DFT results

HSE06 predicts that monoclinic silver cadmium gallium selenide (AgCd2GaSe4) (No. 8) (+2% biaxial strain in the (010) plane) has a theoretical E_g^dir of 0.570 eV. Measurements on unstrained AgCd2GaSe4 (Pmn21) find a band gap of 1.7 eV (293 K, optical absorption edge).

PBEsol0 gives monoclinic GaSeBr7 (No. 7) a theoretical E_g^dir of 3.864 eV.

HSE06 gives orthorhombic silver aluminum sulfide (AgAlS2) (No. 38) (on the lattice of AgAlSe2) (remark: doubtful: a control may not isolate what it is meant to, or may not be quite as described) a theoretical E_g^dir of 1.511 eV and a median energy of optical transitions of 6.814 eV. In experiments on unstrained AgAlS2 (I-42d), the band gap is 3.13 eV (single crystal, room-temperature gap).

HSE06 predicts that monoclinic Ca2LaScCu2Se6 (No. 6) has a theoretical E_g^dir of 1.360 eV.

HSE06+D3(BJ) gives trigonal Hf2SnS4Se2 (No. 164) a theoretical E_g^dir of 1.744 eV.

N12-SX predicts that monoclinic strontium lead niobium oxide (SrPbNb4O12) (No. 10) (on the lattice of BaSrNb4O12) has a theoretical E_g^dir of 4.614 eV.

HSE06+D3(BJ) predicts that triclinic C8H6N2O2Se4 (No. 2) (-0.8% biaxial strain in the (100) plane) has a theoretical E_g^dir of 1.356 eV and a harmonic mean of the directional hole effective masses of 0.541 m0.

WC predicts that Hf2GeSiO8 (P-4m2) has a theoretical E_g^dir of 3.080 eV.

PBEsol predicts that monoclinic K2Cd2STeSe (No. 8) (-1.5% biaxial strain in the (001) plane) has a theoretical E_g^dir of 1.262 eV.

rev-vdW-DF2 predicts that PbMgF4 (Cmcm) has a theoretical E_g^dir of 5.094 eV.

HSE06 gives HgGaAlSe3Te (P1) a theoretical E_g^dir of 2.012 eV, a modulus of rigidity (Hill average) of 19.99 GPa, an isotropic Young's modulus in the Voigt–Reuss–Hill (VRH) scheme of 50.24 GPa, a Poisson's ratio (Voigt–Reuss–Hill average) of 0.257, a longitudinal acoustic velocity (polycrystalline average) of 3.294 km s⁻¹ and an isotropic aggregate V_S of 1.885 km s⁻¹.

DD-RSH-CAM predicts that rhombohedral BaMgSeSO8 (No. 146) (at 7.5 GPa) has a theoretical E_g^dir of 9.405 eV.

B3LYP predicts that monoclinic SrPb2SnTe3S (No. 6) (-1% uniaxial strain along [100]) has a theoretical E_g^dir of 1.774 eV.

RS-DDH predicts that tetragonal scandium hafnium niobium oxide (ScHf2NbO8) (No. 119) (on the lattice of AlHf2NbO8) has a theoretical E_g^dir of 4.949 eV.

MN15-L gives 2H-CuAlO2 (P63/mmc) a theoretical E_g^dir of 2.746 eV.

HSE06 gives orthorhombic cesium rubidium lithium bromide (CsRbLi2Br4) (No. 44) (+1.2% shear strain between [100] and [010]) a theoretical E_g^dir of 5.317 eV.

HSE06 predicts that orthorhombic bismuth telluride (Bi2Te3) (No. 43) has a theoretical E_g^dir of 0.770 eV. Experiment gives Bi2Te3 (R-3m) a smallest direct gap of 0.18 eV.

M06-HF predicts that orthorhombic magnesium tetraboride (MgB4) (No. 62) (+2.4% biaxial strain in the (100) plane, other dimensions held) has a theoretical E_g^dir of 4.516 eV.

PBEsol gives tetragonal AgCdAsS4 (No. 82) a theoretical E_g^dir of 1.448 eV.

DD-r²SCANH+SOC predicts that CBr4 (I-42m) has a theoretical E_g^dir of 5.970 eV and a median energy of optical transitions of 12.84 eV.

HSE06 predicts that orthorhombic SrAu2GeO4 (No. 23) (-1% uniaxial strain along [010]) has a theoretical E_g^dir of 2.167 eV, a strain energy E_s of 0.701 meV/atom and an applied uniaxial stress (σ > 0 for tension) of -1.177 GPa.

HSE06 predicts that cubic sodium selenoantimonate (Na3SbSe4) (No. 217) (on the lattice of Na3SbS4) has a theoretical E_g^dir of 1.610 eV.

PBE0 gives tetragonal CdTeMoO6 (No. 113) (+3% uniaxial strain along [110], other dimensions held) a theoretical E_g^dir of 5.205 eV. Experimentally, unstrained CdTeMoO6 (tetragonal, P-421m) has a band gap of 3.59 eV.

evGW0@PBEsol gives cubic cesium indium bismuth iodide (Cs2InBiI6) (No. 225) (+3% biaxial strain in the (111) plane, other dimensions held) a theoretical E_g^dir of 1.363 eV.

HSE06 predicts that orthorhombic SrAg2GeO4 (No. 23) has a theoretical E_g^dir of 2.323 eV.

evGW0@r²SCAN gives trigonal Cd6S2SeTe3 (No. 156) a theoretical E_g^dir of 1.083 eV.

MS2 gives trigonal SrTlO6Br (No. 149) a theoretical E_g^dir of 1.519 eV.

MN12-SX predicts that orthorhombic strontium gallate (SrGa2O4) (No. 62) has a theoretical E_g^dir of 4.967 eV.

PBEsol+U predicts that Cu3N (Pm-3m) (+5.4% shear strain between [001] and [110]) has a theoretical E_g^dir of 1.432 eV. When Cu3N (Pm-3m) is measured, the smallest direct gap is 1.9 eV (direct Tauc gap, N-rich film sputtered in N2+Ar at 5.0 Pa, surface oxidised, transmission).

B3PW91 gives 18R-tin diselenide (at 2 GPa) a theoretical E_g^dir of 1.863 eV. Experimentally, SnSe2 (phase not stated) has a smallest direct gap of 1.97 eV (single crystal, 77 K, allowed direct transitions, n-type, optical absorption).

GW (G₀W₀@PBE) predicts that rhombohedral RbBrCl2 (No. 166) (+2% biaxial strain in the (0001) plane) has a theoretical E_g^dir of 5.346 eV.

LDA gives hexagonal GeSb4Te7 (P-3m1) (+1.5% shear strain between [0001] and [1-100]) a theoretical E_g^dir of 0.218 eV.